DFT results

InAl3P2As2 (Cmm2)
functional: hybrid DFT (HSE06)
computed smallest direct gap: 1.994 eV

VNiAs (Pnma), under uniaxial strain of +3% in the [100] direction, other dimensions fixed
functional: DFT (r2SCAN)
mean distance to the nearest neighbour: 2.370 Å
shortest distance from As to its first shell of neighbours: 2.287 Å
longest distance from As to its first shell of neighbours: 2.670 Å

Y4Sb3S (Pmm2)
functional: WC
density of states within about 0.2 eV of the Fermi level: 0.361 states/eV per atom

SnGe (C2/m)
functional: DFT (LDA)
remark: doubtful
mean Fermi velocity: 8.620 10⁵ m/s

FeRhAu (P4/nmm)
functional: PBEsol+DMFT
largest lasting moment of a d shell in the paramagnet: 2.490 μB
largest instantaneous moment of a d shell: 2.752 μB

ZnPb2S2Se (C2)
functional: DFT (PBEsol)
remark: doubtful
static permittivity: 33

Sb2S3 (P21/m)
functional: r2SCAN+D3(BJ)
volume: 25 Å³ per atom
lab value: Sb2S3 (Pnma): volume 24.37 Å³/atom (diffraction)

Ru2CuNiAl4 (P4mm)
functional: DFT (PBEsol)
elastic constant C33: 213.3 GPa
elastic constant C44: 112.6 GPa
Poisson's ratio (Hill average): 0.307
longitudinal speed of sound in a polycrystal: 6.364 km/s
transverse speed of sound in a polycrystal: 3.358 km/s
elastic Debye temperature: 478.0 K

BaIrPtO6 (P312), ε_biax = +1% in the (0001) plane
functional: r2SCAN+rVV10
largest spin moment on one atom: 1.373 μB

SrPbSSe (R3m)
functional: hybrid DFT (HSE06)
volume: 29 Å³ per atom

AgTaF6 (P4_2/mcm)
functional: DFT (r2SCAN)
energy of formation: -3.0 eV per atom

CoNi5Cu4 (P4/mmm)
functional: SOGGA
volume: 11 Å³ per atom

Cr5NiTe8 (P2/m), ε_biax = -1.5% in the (001) plane
functional: DFT (PBEsol)
lattice constant a: 6.643 Å
lattice constant b: 3.833 Å
lattice constant c: 11.93 Å
density: 7.325 g/cm³
mean distance to the nearest neighbour: 2.652 Å
shortest distance from Ni to its first shell of neighbours: 2.628 Å

CuInSnS4 thiospinel (Imma)
functional: MACE-MPA-0 (machine-learned potential)
volume: 21 Å³ per atom

Cs2Li4ReO6 (P-3m1)
functional: DFT (PBEsol)
volume: 13 Å³ per atom

Sc2Al3SiGe (P-1), ε_biax = +3% in the (001) plane
functional: DFT (r2SCAN)
lattice constant a: 5.379 Å
lattice constant b: 7.757 Å
lattice constant c: 7.571 Å
density: 3.570 g/cm³
mean distance to the nearest neighbour: 2.606 Å
shortest distance from Ge to its first shell of neighbours: 2.424 Å